Simulation summary

At the r2SCAN level, Mg2AsI (R3m, No. 160) shows an electron effective mass of 0.20 m_e.

At the PBEsol level, Zr2Te3 (R-3, No. 148) shows a lattice constant a of 6.825 Å, a lattice constant c of 20.13 Å, a density of 6.936 g/cm³, a mean distance to the nearest neighbour of 2.867 Å, a shortest distance from Te to its first shell of neighbours of 2.852 Å and a longest distance from Te to its first shell of neighbours of 2.921 Å.

According to r2SCAN, cuprite-type Ag2O (Pn-3m, No. 224) has a volume of 18 Å³/atom. In the lab, it shows a volume of 17.50 Å³/atom (diffraction).

According to PET-OMAD-S (machine-learned potential), B2 NiAl (Pm-3m) (+1.5% shear strain between [110] and [001]) has an energy relative to the unstrained cell of 0.944 meV/atom and a shear stress of 1.709 GPa.

At the PBEsol level, a sheet of NbSe2 (+2% uniaxial strain along a shortest lattice vector, other dimensions held) shows a density of states within about 0.2 eV of the Fermi level of 0.878 states/eV per atom, an energy relative to the unstrained cell of 3.271 meV/atom and a uniaxial stress, positive in tension of 1.757 N/m.

According to PBEsol, ScAu2 (I4/mmm, No. 139) has a density of states within about 0.2 eV of the Fermi level of 0.354 states/eV per atom, a mean Fermi velocity of 5.748 10⁵ m/s and a melting point of 1698 K. In experiments on ScAu2 (I4/mmm), the melting point is 1865 K (polycrystal, high-temperature DTA).

According to PBE+rVV10L, 2H-Ge (under biaxial strain of -1% in the (0001) plane) has a lowest optical phonon at the zone centre (negative if imaginary) of 47.71 cm⁻¹.

At the PBEsol level, ordered AlP0.5Sb0.5 (R3m, No. 160) (at 2 GPa) shows a lattice constant a of 4.066 Å, a lattice constant c of 20.06 Å, a density of 3.586 g/cm³ and a mean distance to the nearest neighbour of 2.428 Å.

At the HSE06@PBE level, Ge2SiN4 (I-42d, No. 122) shows a computed band gap of 4.1 eV.

According to PBEsol, RuIr (C2/m, No. 12) has a density of states within about 0.2 eV of the Fermi level of 0.911 states/eV per atom, a mean Fermi velocity of 6.405 10⁵ m/s, a Drude plasma energy (mean over directions) of 9.689 eV and a resistivity times mean free path, ρλ (mean over directions) of 4.064 10⁻¹⁶ Ω m².

According to MACE-MPA-0+D3(BJ) (machine-learned potential), BiNbO4 (Pnna) has an energy relative to the P-4m2 structure of -191.8 meV/atom.

According to PET-MAD-S 1.6 (machine-learned potential), ZrMoN2 (P-6m2) (remark: without LO-TO splitting) has a highest zone-center phonon of 527 cm-1.